Calculated properties

Crystal, Space group, Case, Method, Result, experiment
tetragonal Zr-Ir-Pt compound ZrIrPt₂, P4/mmm, "substitutional Na impurity at the Zr site, 1 out of 8", r2SCAN, density of states within about 0.4 eV of the Fermi energy 0.574 states/eV per atom, -
cubic barium iron tungsten oxide Ba₂FeWO₆, Fm-3m, -, TM, density of states within about 0.4 eV of the Fermi energy 0.274 states/eV per atom; spin polarisation of the electronic states near the Fermi level -99.86 %; largest atomic spin magnetic moment 3.695 Bohr magnetons, "Ba2FeWO6 (I4/m): ordered moment = 3.49 μB (for Fe, 10 K, neutron powder diffraction)"